{"formula": "cubic Heusler GaMnNi2", "xc": "optB86b-vdW", "V/N [A^3/atom]": 12}
{"formula": "CuSr2O2Br2", "sg": "I4/mmm", "measured": "volume = 19.50 Å³/atom (diffraction)", "xc": "DFT (LDA)", "V/N [A^3/atom]": 18}
{"formula": "beta-HfB2O5", "xc": "PBE0", "V/N [A^3/atom]": 8}
{"formula": "CsCl-type CoTi", "xc": "HSEsol", "V/N [A^3/atom]": 13}
{"formula": "cubic diantimony trioxide", "measured": "volume = 17.17 Å³/atom (diffraction)", "xc": "HSEsol", "V/N [A^3/atom]": 17}
{"formula": "aluminum antimonide (AlSb)", "measured": "volume = 28.86 Å³/atom (diffraction)", "xc": "DFT (LDA)", "V/N [A^3/atom]": 28}
{"formula": "cubic Laves phase Co2Zr", "measured": "volume = 13.89 Å³/atom (diffraction)", "xc": "DFT-r2SCAN", "V/N [A^3/atom]": 14}
{"formula": "Cu2CeSi2", "sg": "I4/mmm", "measured": "volume = 16.59 Å³/atom (198 K, diffraction)", "xc": "r2SCAN0", "V/N [A^3/atom]": 17}